{"formula": "CeVO₄", "sg": "I4₁/amd, no. 141", "xc": "optB88-vdW", "energy of formation [eV/atom]": -3.2}
{"formula": "orthorhombic TbMnO₃", "xc": "rev-vdW-DF2", "energy of formation [eV/atom]": -2.8}
{"formula": "B2 RuAl", "sg": "Pm-3m", "xc": "HSEsol", "energy of formation [eV/atom]": -0.8, "experimental value": "formation enthalpy = -120 kJ/mol"}
{"formula": "BaV2O6·H2O", "sg": "P212121", "xc": "r2SCAN meta-GGA", "energy of formation [eV/atom]": -2.4}
{"formula": "Nb₂AlC MAX phase", "sg": "P6₃/mmc, no. 194", "xc": "vdW-DF3-opt2", "energy of formation [eV/atom]": -0.6}
{"formula": "OsSe₂", "sg": "Pa-3, no. 205", "xc": "PET-OMat (a learned potential that was trained on PBE), at its own relaxed structure and not DFT's", "energy of formation [eV/atom]": -0.2, "experimental value": "formation enthalpy = -120.1 kJ/mol (298.15 K)"}
{"formula": "Tl2Cd2(SO4)3", "sg": "P213", "xc": "r²SCAN+D4", "energy of formation [eV/atom]": -1.5}
{"formula": "CrB", "sg": "Cmcm, no. 63", "xc": "vdW-DF3-opt2", "energy of formation [eV/atom]": -0.5, "experimental value": "formation enthalpy = -75.3 kJ/mol, or -0.39 eV/atom (298.15 K)"}
{"formula": "β-NiAl", "xc": "HSEsol", "energy of formation [eV/atom]": -0.8, "experimental value": "formation enthalpy = -120 kJ/mol (B2)"}
{"formula": "RbSc(SeO₃)₂", "sg": "P6₃mc, no. 186", "xc": "r²SCAN+D4", "energy of formation [eV/atom]": -1.9}
{"formula": "MnSn₂", "sg": "I4/mcm, no. 140", "xc": "BEEF-vdW, with its ensemble's spread", "energy of formation [eV/atom]": 0.0, "experimental value": "formation enthalpy = -27.4 kJ/mol (tetragonal, 298 K)"}
{"formula": "Tl2CdSnSe4", "sg": "I-42m", "xc": "HSE06, corrected for spin-orbit coupling", "energy of formation [eV/atom]": -0.5}
{"formula": "Nb₅Ga₃", "sg": "I4/mcm, no. 140", "xc": "vdW-DF2", "energy of formation [eV/atom]": -0.2, "experimental value": "formation enthalpy = -212 kJ/mol (powder, high-temperature direct synthesis calorimetry)"}
{"formula": "zinc-blende AlP", "xc": "MS2", "energy of formation [eV/atom]": -0.8, "experimental value": "formation enthalpy = -164.4 kJ/mol (cubic, 298 K)"}
{"formula": "AuCu3-type LuPd₃", "xc": "optB88-vdW", "energy of formation [eV/atom]": -0.9}
{"formula": "Mn₁₅Si₂₆", "sg": "I-42d, no. 122", "xc": "revPBE+D3", "energy of formation [eV/atom]": -0.7}